Simulation summary

With PBE0, we obtain for B1 SrSe (+1.2% axial strain in the [001] direction) a computed band gap of 4.15 eV. In the lab, unstrained SrSe (Fm-3m) shows a band gap of 3.81 eV (single crystal, optical spectra).
With PET-OMAD-S (machine-learned potential), we obtain for SrCaF4 (R-3m) (+3% biaxial strain in the (0001) plane, other dimensions held) (remark: without LO-TO splitting) a highest zone-center phonon of 304 cm-1.
Calculations on MnFe₇B₄ (Cmm2, no. 35) with MACE-MPA-0 (machine-learned potential) yield a volume of 9.0 Å³/atom.
Calculations on BaB₂S₄ (Cc, no. 9) (ε_biax = +2.4% in the (100) plane) with RPBE yield an electron effective mass of 1.18 m_e.
With HSE06@PBE, we obtain for GaS (R3m) a computed band gap of 2.21 eV. In the lab, GaS (3-layer polytype, R3m) shows a band gap of 2.53 eV (nanostructure, optical).
With r2SCAN+rVV10, we obtain for HfPtSe₄ (P2/m, no. 10) a computed band gap of 0.21 eV.
With PBE, we obtain for Ir2TlPb2 (P-3m1) (+1.2% uniaxial strain along [0001]) a density of states at the Fermi level of 0.347 states/eV per atom.
Calculations on fluorite-type MgF₂ (P = 4 GPa) with PBE0 yield a computed band gap of 9.70 eV. When MgF2 (P42/mnm) at ambient pressure is measured, the band gap is 12.4 eV (reflectance).
Calculations on Al3P2As (Pmm2) (+1.2% shear strain between [001] and [100]) with HSE06@PBE yield a computed band gap of 1.98 eV.
With PET-OMat-S+D3(BJ) (machine-learned potential), we obtain for CuPt-ordered Ga₀.₅Al₀.₅As an elastic Debye temperature of 348.1 K.
Calculations on CaNiVO₄ (Pmmn, no. 59) with PBE+U yield a lattice constant a of 6.010 Å, a lattice constant b of 11.12 Å and a lattice constant c of 5.122 Å.
With LDA, we obtain for Ag₂BiPO₆ (R3, no. 146) a density of 7.555 g/cm³, a mean distance to the nearest neighbour of 1.873 Å, a lattice constant a of 5.252 Å, a lattice constant c of 15.23 Å and a mean distance from the P site to its 6 nearest neighbours of 1.732 Å.
Calculations on Sn₂Pb₃Si₃ (R3m, no. 160) (+2% biaxial (0001) strain at constant perpendicular cell length) with PET-MAD-S 1.6 (machine-learned potential) yield an energy relative to the unstrained cell of 8.368 meV/atom and a mean in-plane stress, positive in tension of 2.034 GPa.
With PBE, we obtain for YHf₂Ta (Pmm2, no. 25) (ε_biax = -2.4% in the (001) plane) a computed band gap of 0.00 eV.
With GW (G0W0 from LDA), we obtain for Mg₂AsCl (P3m1, no. 156) (ε_biax = +2.4% in the (0001) plane) a computed band gap of 2.09 eV.
Calculations on AgCuPtSn (F4̄3m, no. 216) with PBE yield a volume of 16.8 Å³/atom.